Crystal	Space group	System	Functional	Result	lab value
TiPt2S2Se4	P-3m1	chlorine-on-selenium substitution (site 1 of 2), 1 in 16	r2SCAN+D3(BJ)	lattice constant a 3.618 Å; lattice constant c 16.54 Å; mean distance from the doped site to its 3 nearest neighbours 2.538 Å; change in volume per atom -0.206 %	-
BaPtGe	P2_13	-	r²SCAN	lattice constant a 6.791 Å	a = 6.747 Å (diffraction)
Ta5NbC3	P3m1	Mo substituting for Ta (site 4 of 5), 1 in 20	r²SCAN	lattice constant a 3.111 Å; lattice constant c 14.81 Å; mean distance from the doped site to its 3 nearest neighbours 2.157 Å; change in volume per atom -0.424 %	-
La2Pd6Sn	P-3	-	r²SCAN	lattice constant a 5.802 Å; lattice constant c 6.180 Å	-